| Formula | Space group | System | observed | Functional | Result |
|---|---|---|---|---|---|
| CrB-type calcium monosilicide | - | - | volume 24.22 Å³/atom (diffraction) | RPBE | average volume per atom 24.4 A^3/atom |
| MgO | Fm-3m | +1.2% biaxial strain in the (001) plane | - | GGA-PBEsol | E(ε) − E(0) 2.579 meV/atom; average of the two in-plane principal stresses (tension taken as positive) 3.625 GPa |